Calculated properties

## ordered AlP0.5Sb0.5 (Pmc21, no. 26)
HSE results
calculated VBM–CBM gap: 1.46 eV

## CuLaSc2 (P4mm, no. 99), cell parameters taken from LaY2Cu
GGA-PBEsol results
lowest optical-branch frequency at the BZ center (negative for an imaginary mode): 60.19 cm⁻¹

## La4Ti4SiGeO18 (Cm)
r²SCAN+D3(BJ)-ATM results
calculated VBM–CBM gap: 3.10 eV

## AgInPt2 (P4/mmm, no. 123)
PET-OMat-S (machine-learned potential) results
remark: without LO-TO splitting
highest Γ-point phonon frequency: 173 cm⁻¹

## NaSnP (R3m)
HSE results
calculated minimum direct energy gap: 1.905 eV
mh* (harmonic average over directions): 0.469 mₑ

## BaBrClH (Pm, no. 6), +1% (001) biaxial strain
r²SCAN results
remark: doubtful: two programs disagree under PBEsol; without LO-TO splitting
highest Γ-point phonon frequency: 4375 cm⁻¹

## Cu3Rh (Immm, no. 71)
optB86b-vdW results
density of electronic states g(E) within roughly 0.4 eV on either side of the Fermi level: 0.847 states/eV per atom

## As2In6PSb3 (C2, no. 5)
GGA-PBEsol results
isotropic shear modulus μ (Hill approximation): 23.72 GPa
Hill Young's modulus EH: 61.40 GPa
maximum phonon frequency at Γ (simulation cell): 292.8 cm⁻¹
mixing energy relative to In6PAs5 and In6PSb5 in the C222 structure: 7.122 meV atom⁻¹
νH: 0.294
Vickers hardness (empirical model): 3.582 GPa

## Br4I2MgTh (C2/m, no. 12)
HSE06+D3(BJ) results
effective mass of electrons: 1.06 mₑ

## AlSiTe (R-3m, no. 166)
rev-vdW-DF2 results
bulk modulus B: 32 GPa

## NaAuBaTeSe (P2), -2.4% uniaxial strain along [010], other dimensions held
GGA-PBEsol results
calculated minimum direct energy gap: 2.104 eV

## CdSbAs (P3m1)
PET-OMAD-S (machine-learned potential) results
V/N: 24.3 Å³ per atom

## GaN3ScY (P3m1, no. 156), under uniaxial strain of +1% in the [1-100] direction
HSE results
calculated VBM–CBM gap: 1.82 eV

## vacancy-ordered double perovskite Rb2SnCl6 (Fm-3m)
TM results
V/N: 27.5 Å³ per atom
measured: volume 28.94 Å³/atom (diffraction)

## CaMgSe2 (Cmcm, no. 63)
HSE results
maximum phonon frequency at Γ (simulation cell): 313.7 cm⁻¹

## AuAlS2 (I-42d)
HSE results
calculated VBM–CBM gap: 1.93 eV